Calculated properties

When ordered Sc0.875In0.125N in C2/m is calculated with DFT (PBEsol), the calculated Eg is 0.37 eV.

We ran DFT (PBE) on TiMo2SnS8 in C2/m (-0.8% biaxial strain in the (001) plane) and found that its calculated Eg is 0.00 eV.

When SiO2 in Imma ((100) in-plane biaxial strain of +0.8%) is calculated with HSE06@PBE, the calculated Eg is 7.13 eV. Experiment gives unstrained SiO2 (phase not stated) a band gap of 8.95 eV.

We ran HSE03 on HfZr2TiO8 in P-4m2 and found that its calculated Eg is 3.47 eV.

When a sheet of Ga4Te2SeS is calculated with HSE06@PBE, the calculated Eg is 2.31 eV.

We ran rev-vdW-DF2 on ZnSn5O6 in P4mm and found that its calculated Eg is 0.72 eV.

When ordered Ge0.5Si0.5O2 in Cmmm is calculated with HSE06@PBE, the calculated Eg is 5.37 eV.

When MnFe2Ni9 in P-3m1 ((0001) in-plane biaxial strain of -3%) is calculated with DFT (PBE), the calculated Eg is 0.00 eV.

When a two-dimensional crystal of SnBiSbTe4 (isotropic in-plane strain of +2%) is calculated with HSE06@PBE, the calculated Eg is 0.82 eV.

We ran r2SCAN meta-GGA on marcasite-type OsP2 (uniaxially strained by +1% along [100]) and found that its calculated Eg is 0.92 eV. In experiments on unstrained OsP2 (Pnnm), the band gap is 1.2 eV (powder, 300 K, optical reflectance).

We ran HSE06@PBE on Al2GeSiO7 in Cm (+0.5% biaxial strain in the (001) plane) and found that its calculated Eg is 5.31 eV.

We ran HSE06 hybrid DFT on ScTaO4 in P-4m2 and found that its calculated Eg is 4.12 eV.

We ran DFT (PBEsol) on BaCuNiSb2 in I-4m2 and found that its calculated Eg is 0.00 eV.

When AlCl3 in C2/m is calculated with r2SCAN+rVV10, the calculated Eg is 5.77 eV.

When cubic SrTiO3 in Pm-3m (+1% uniaxial strain along [111]) is calculated with rev-vdW-DF2, the calculated Eg is 1.75 eV. In experiments on unstrained SrTiO3 (cubic perovskite, Pm-3m), the band gap is 3.2 eV.

When ScInAl2O6 in R3 ((0001) in-plane biaxial strain of -2%) is calculated with DFT (PBEsol), the calculated Eg is 3.64 eV.